DFT results

| crystal | space group | case | experiment | functional | remark | result |
|---|---|---|---|---|---|---|
| PbO | - | freestanding sheet | - | DFT-PBE | - | ionisation energy 4.70 eV |
| SnGeSe₂ | R3̄m, no. 166 | -0.5% (0001) biaxial strain | - | DFT-PBEsol | - | E_strain 0.411 meV/atom; average in-plane stress (tensile positive) -0.476 GPa |
| CsAu2Cl3 | Cmcm | - | - | PET-MAD-S 1.6 (machine-learned potential) | - | lowest ω_opt(Γ) (< 0 if imaginary) -38.19 cm^-1 |
| Ge₃HfTi₂O₉ | P4/mmm, no. 123 | - | - | MACE-MPA-0 (machine-learned potential) | without LO-TO splitting | top zone-centre optical mode 794 cm^-1 |
| YGa5N6 | P3m1 | - | - | DFT-HSE06 | - | theoretical smallest valence-to-conduction band gap at the same k-point 2.969 eV |
| NbOTe | Cmmm, no. 65 | using the NbOSe cell parameters | - | DFT-PBEsol | - | nearest-neighbor distance averaged over all atoms 2.210 Å; ⟨dNN⟩ (Te site, 3-fold coordination) 2.562 Å |
| RbSrBr₂I | P4/mmm, no. 123 | - | - | DFT-PBE | - | theoretical band gap Eg 3.69 eV |
| Bi₃AlO₆ | R3, no. 146 | - | - | DFT-PBE | - | ΔEf -1.55 eV per atom |
| AlB2-type MgB₂ | - | - | bulk modulus = 151 GPa (X-ray powder diffraction in diamond anvil cell) | DFT-PBEsol | - | B0 153 GPa |
| Zr₂CoRuNi₂Si₄ | C222, no. 21 | - | - | PET-OMat-S (machine-learned potential) | - | G_VRH 79.73 GPa; Hill-averaged Young's modulus 207.1 GPa |
| LaBiAl2O6 | Fm-3m | on the lattice of LaLuAl2O6 | - | DFT-r2SCAN | - | conduction-band effective mass 0.26 mₑ |
| Ba₃TiO₅ | I4/mcm, no. 140 | under 16 GPa | - | DFT-PBE | - | cell volume per atom 15.6 Å3/atom |
| NbHfSiGe | Pmmm, no. 47 | - | - | PET-MAD-S 1.6 (machine-learned potential) | - | ΔEf -0.34 eV per atom |
| half-Heusler MgNiBi | - | under 1 GPa | - | DFT-r2SCAN | - | lowest ω_opt(Γ) (< 0 if imaginary) 158.8 cm^-1 |
| BaSrTi₂O₆ | Fm3̄m, no. 225 | - | - | DFT-PBEsol | - | Hill-averaged Poisson ratio 0.236; aggregate compressional wave velocity VP 7.755 km/s; polycrystalline transverse sound velocity 4.559 km/s; θD from elastic constants 652.5 K |
| TiSiO₄ | F4̄3m, no. 216 | using the SnSiO₄ cell parameters | - | DFT-r2SCAN | doubtful | directionally averaged hole effective mass (harmonic mean) 1.719 mₑ |
| PbZrO₃ | Amm2, no. 38 | -0.8% (010) biaxial strain | - | DFT (LDA) | - | conduction-band effective mass 0.32 mₑ |
| sulvanite-type Cu3TaS4 | P-43m | - | - | GLLB-SC | - | theoretical smallest valence-to-conduction band gap at the same k-point 3.647 eV |
| TiMoC | P31m | - | - | PET-MAD-S 1.6 (machine-learned potential) | - | cell volume per atom 12.6 Å3/atom |
| MnRuP₂ | P2₁/m, no. 11 | -3% (100) biaxial strain | - | DFT-r2SCAN | - | electronic DOS in a window of about ±0.2 eV centered on the Fermi energy 0.301 states/eV per atom |
| SnGeBi4Se4Te4 | - | sheet | - | DFT-PBE | doubtful: it includes the strain energy of another functional's geometry | ΔEf -0.22 eV per atom |
| alpha-WO₃ | P4/nmm, no. 129 | +2.25% strain along the [001] axis, no transverse cell relaxation | - | PW91 | - | lowest ω_opt(Γ) (< 0 if imaginary) -131.2 cm^-1 |
| MnFePt₆ | P4/mmm, no. 123 | - | - | DFT-r2SCAN | - | electronic DOS in a window of about ±0.2 eV centered on the Fermi energy 0.637 states/eV per atom; degree of spin polarisation around EF 8.65 %; largest single-site spin moment (m_max) 4.087 μ_B |
| GeSi₂N₄ | Pm, no. 6 | - | - | DFT (LDA) | - | cell volume per atom 11.0 Å3/atom |